Computed values

With GGA-PBE, we obtain for a neutral titanium antisite on the platinum site (Ti_{Pt}) (next to 1 Ge, 3 Si and 4 Ti) in ordered TiPtGe0.5Si0.5 (space group R3m) (24-atom supercell, referenced to the pure elements) (remark: doubtful: it includes the strain energy of another functional's geometry) a formation energy of 4.76 eV.
Calculations on a substitutional phosphorus impurity at the oxygen site (P_{O}) (next to 2 Ti) in O6 Ti1 Y3 (space group P-62m) (dopant: P, 5.56%) with r²SCAN yield a D(E) averaged from about 0.4 eV below to about 0.4 eV above E_F of 0.294 states/eV per atom, a spin polarization near the Fermi level of 59.28 %, a total spin magnetic moment of the cell of 1.793 μB and a maximum atom-resolved spin moment of 0.516 μB.
With GGA-PBE, we obtain for Ti4Co7Ge6 (space group Im-3m) (remark: doubtful) a D(E) averaged from about 0.4 eV below to about 0.4 eV above E_F of 0.625 states/eV per atom.
With GGA-PBE, we obtain for the (110) surface plane of rock-salt cadmium monoxide (10.1 Å thick) an average distance from each atom to its closest neighbor of 2.307 Å, a geometric slab thickness excluding atomic radii of 8.269 Å and a minimum nearest-neighbour distance of 2.275 Å.
Calculations on copper diselenide (space group Pnnm) with PET-OMAD-S (machine-learned potential) yield a formation energy per atom of -0.11 eV per atom. Experiment gives CuSe2 (Pnnm) a formation enthalpy of -43.1 kJ/mol (at 298 K, by calorimetry).
With MACE-MPA-0 (machine-learned potential), we obtain for Al2 Ga1 Li3 O6 (space group C2/m) a cell volume per atom of 8.6 Å³/atom.
With PBE+D3(BJ), we obtain for Br substituting for S (next to 3 V) in WVS4 (space group P-6m2) (6.25% Br) a D(E) averaged from about 0.4 eV below to about 0.4 eV above E_F of 0.317 states/eV per atom, a total spin magnetic moment of the cell of 0.001 μB and a maximum atom-resolved spin moment of 0.000 μB.
With GGA-PBEsol, we obtain for Ge1 Ni1 Pd1 (space group P4/nmm) a D(E) averaged from about 0.4 eV below to about 0.4 eV above E_F of 0.209 states/eV per atom.
With GGA-PBEsol, we obtain for Hf1 N2 W1 (space group P-6m2) (remark: doubtful: it includes the strain energy of another functional's geometry) a formation energy per atom of -1.10 eV per atom.
Calculations on a neutral copper vacancy (V_{Cu}) in Cu2 Na1 (space group Fd-3m) (48-atom supercell) with r²SCAN (remark: doubtful: the result may have an error that comes from the set-up or the analysis) yield an average outward relaxation of the first-neighbor shell around the defect of 0.086 Å.
With PET-OMat-S (machine-learned potential), we obtain for C3 Ge1 Si3 Sn1 (space group P3m1) a B_0 of 130 GPa.
With PBE+D3(BJ), we obtain for a sheet of ScNbS4 (space group P2/m) (2 layers) a vacuum work function of 6.09 eV.
Calculations on the (010) surface plane of Al5 As6 In1 (space group Cm) (12.2 Å thick) with r²SCAN yield an E_vac − E_VBM of 5.56 eV.
Calculations on a neutral Si vacancy in β-cristobalite SiO2 (space group I-42d) (24-atom cell, O-rich) with WC (remark: doubtful: it includes the strain energy of another functional's geometry) yield a formation energy of 8.11 eV.
With vdW-DF2, we obtain for a neutral gallium antisite on the silver site (Ga_{Ag}) in α-silver gallate (28-atom supercell, referenced to the pure elements) (remark: doubtful: it includes the strain energy of another functional's geometry) a formation energy of -0.34 eV.
Calculations on ordered PbGe0.5Si0.5O4 (space group Pmmm) with MACE-MPA-0 (machine-learned potential) yield a cell volume per atom of 12.0 Å³/atom.
Calculations on a substitutional niobium impurity at the tin site (Nb_{Sn}) in Sn1 Te4 Zr1 (space group P-3m1) (substituted fraction x = 1/4) with PBE+D3(BJ) yield a cell length a of 3.986 Å, a c of 12.89 Å, a mean dopant-site bond length (CN = 6) of 2.786 Å and a volume change per atom of -1.159 %.
Calculations on a substitutional lead impurity at the indium site (Pb_{In}) (next to 1 S and 3 Se) in a sheet of In2 S1 Se2 (dopant: Pb, 25%) with GGA-PBE (remark: doubtful) yield a vacuum work function of 5.71 eV.
Calculations on a neutral tin vacancy (V_{Sn}) (site 3 of 3) in ordered Sn0.25Si0.25Ge0.5 (space group P3m1) (36-atom supercell, referenced to the pure elements) with GGA-PBE (remark: doubtful) yield a formation energy of 1.79 eV.
Calculations on N2 Na3 O6 P1 (space group Imm2) with SevenNet-0 (machine-learned potential) yield a cell volume per atom of 15.4 Å³/atom.
With GGA-PBEsol, we obtain for the (110) surface of galena (PbS) (space group Fm-3m) (12.5 Å film) an E_surf of 0.39 J m-2.
With LDA, we obtain for ordered MoS0.25Se0.75Te (space group P3m1) a theoretical energy separation between the highest filled and lowest empty states of 0.119 eV.
With GGA-PBE, we obtain for the (10-11) surface plane of hexagonal diamond (carbon) (H-terminated 12.5 Å slab) an electron affinity χ of 0.86 eV.
With PET-MAD-S 1.6 (machine-learned potential), we obtain for the (010) surface plane of Ge1 Mo1 Si1 (space group Fdd2) (8.8 Å thick) an E_surf of 1.62 J m-2.
Calculations on a nanosheet of Bi2 In1 Sb1 Te6 (space group Cm) (thickness 1 layer) with PBE+D3(BJ) (remark: doubtful) yield an E_vac − E_VBM of 5.09 eV.
Calculations on Na2Li2Ba3SrH12 (space group P-4m2) with HSE06@PBE yield a theoretical largest energy gap near the Fermi level of 2.818 eV and a theoretical energy separation between the highest filled and lowest empty states of 2.818 eV.
Calculations on Co2 Ir1 Ni4 Pt1 Si8 (space group Pm) with GGA-PBE yield a D(E) averaged from about 0.4 eV below to about 0.4 eV above E_F of 0.320 states/eV per atom and an energy of mixing ΔE_mix (reference states: CoPtNi2Si4 and CoIrNi2Si4, both in space group P21/m) of -1.058 meV/atom.
Calculations on the (100) surface of SnO2 (space group I-4) (10.0 Å film) with HSE06@PBE yield an electron affinity χ of 5.92 eV. In the lab, SnO2 (P42/mnm) shows an electron affinity of 4.45 eV.
With revPBE, we obtain for NbW3O8 (space group C222) a cell volume per atom of 11.4 Å³/atom.
With GGA-PBE, we obtain for the (100) surface of LaCuSb2 (space group P4/nmm) (4.4 Å film) an average distance from each atom to its closest neighbor of 2.792 Å, a geometric slab thickness excluding atomic radii of 3.599 Å and a minimum nearest-neighbour distance of 2.582 Å.
With GGA-PBEsol, we obtain for Bi1 La1 O6 Sc2 (space group R3) a B_0 of 127 GPa.
With GGA-PBEsol, we obtain for the (100) surface of SrLaGaO4 (space group I4mm) (3.8 Å film) an E_surf of 0.93 J m-2.